{"compound": "AgCuZrS3", "space_group": "#62", "method": "HSE", "theoretical minimum direct energy gap [eV]": 1.36, "theoretical band gap with SOC [eV]": 1.36}
{"compound": "SrMn2As2", "space_group": "#139", "method": "HSE", "theoretical minimum direct energy gap [eV]": 1.38}
{"compound": "TlSrSeBr", "space_group": "#160", "method": "HSE", "theoretical minimum direct energy gap [eV]": 3.09, "theoretical band gap with SOC [eV]": 2.92, "theoretical smallest direct gap including spin–orbit coupling (SOC) [eV]": 2.92}
{"compound": "RbInPu2Br8", "space_group": "#10", "method": "HSE", "theoretical minimum direct energy gap [eV]": 2.62}
{"compound": "CsCo2PuBr8", "space_group": "#148", "method": "r2SCAN+U+rVV10", "theoretical minimum direct energy gap [eV]": 1.06, "theoretical band gap with SOC [eV]": 0.92}
{"compound": "Rb2HPO3", "space_group": "#62", "method": "HSE", "theoretical minimum direct energy gap [eV]": 6.73, "theoretical band gap with SOC [eV]": 6.73}
{"compound": "Ca2AuP", "space_group": "#11", "method": "HSE", "theoretical minimum direct energy gap [eV]": 1.38, "theoretical band gap with SOC [eV]": 0.86, "theoretical smallest direct gap including spin–orbit coupling (SOC) [eV]": 1.35}
{"compound": "IrP3O9", "space_group": "#2", "method": "GW (G0W0 from r2SCAN)", "theoretical minimum direct energy gap [eV]": 5.44, "Z_VBM": 0.79, "Z(CBM)": 0.81, "theoretical band gap with SOC [eV]": 5.25, "theoretical smallest direct gap including spin–orbit coupling (SOC) [eV]": 5.31}
{"compound": "SrB2Se6", "space_group": "#36", "method": "HSE", "theoretical minimum direct energy gap [eV]": 2.79, "theoretical band gap with SOC [eV]": 2.65}
{"compound": "RbPbBiO3", "space_group": "#11", "method": "HSE", "theoretical minimum direct energy gap [eV]": 3.06, "theoretical band gap with SOC [eV]": 2.32, "theoretical smallest direct gap including spin–orbit coupling (SOC) [eV]": 2.92}
{"compound": "Sr3Ir2O7", "space_group": "#13", "method": "r²SCAN", "theoretical minimum direct energy gap [eV]": 0.18, "theoretical band gap with SOC [eV]": 0.00, "experiment": "Sr3Ir2O7 (I4/mmm): smallest direct gap = 0.3 eV (single crystal, 10 K, optical conductivity from ab-plane reflectivity); Sr3Ir2O7 (Ruddlesden-Popper n=2, Ccce): band gap = 0.1 eV (single crystal, 10 K, reflectance and ellipsometry)"}
{"compound": "C17H17N3Zn", "space_group": "C2/c", "method": "r2SCAN+rVV10", "theoretical minimum direct energy gap [eV]": 1.88}
{"compound": "Pb3P2S8", "space_group": "#198", "method": "r2SCAN+rVV10", "theoretical minimum direct energy gap [eV]": 2.49, "theoretical band gap with SOC [eV]": 2.07, "experiment": "smallest direct gap = 2.6 eV (cubic), band gap = 2.4 eV (cubic, indirect)"}
{"compound": "TbZnB5O10", "space_group": "#14", "method": "HSE", "remark": "4f levels left out", "theoretical minimum direct energy gap [eV]": 7.36}
{"compound": "C6H10Cu4I4N8S2", "space_group": "#2", "method": "r2SCAN+rVV10", "theoretical minimum direct energy gap [eV]": 1.92, "theoretical band gap with SOC [eV]": 1.85}
{"compound": "BaAu(HF2)F4", "space_group": "#2", "method": "HSE", "theoretical minimum direct energy gap [eV]": 4.81, "theoretical band gap with SOC [eV]": 4.63, "theoretical smallest direct gap including spin–orbit coupling (SOC) [eV]": 4.70}
{"compound": "MnTiO3", "space_group": "#167", "method": "HSE", "theoretical minimum direct energy gap [eV]": 3.22}
{"compound": "CsNO2", "space_group": "P3121", "method": "HSE", "theoretical minimum direct energy gap [eV]": 4.46, "theoretical band gap with SOC [eV]": 4.29}
{"compound": "Cs3HSe2O8 phase III", "method": "HSE", "theoretical minimum direct energy gap [eV]": 6.08, "theoretical band gap with SOC [eV]": 6.07}
{"compound": "ZnSeO4", "space_group": "Cmcm", "method": "HSE", "theoretical minimum direct energy gap [eV]": 4.58, "theoretical band gap with SOC [eV]": 4.23}
{"compound": "Tl3Sc(BO3)2", "space_group": "#164", "method": "HSE", "theoretical minimum direct energy gap [eV]": 3.45, "theoretical band gap with SOC [eV]": 3.18, "theoretical smallest direct gap including spin–orbit coupling (SOC) [eV]": 3.29}
{"compound": "Ni2PdF8", "space_group": "#12", "method": "r2SCAN+U", "theoretical minimum direct energy gap [eV]": 2.08}
{"compound": "MnPdPtO6", "space_group": "#163", "method": "HSE", "theoretical minimum direct energy gap [eV]": 1.30, "theoretical band gap with SOC [eV]": 1.11}
{"compound": "NaAg5F8", "space_group": "#5", "method": "HSE", "theoretical minimum direct energy gap [eV]": 1.69}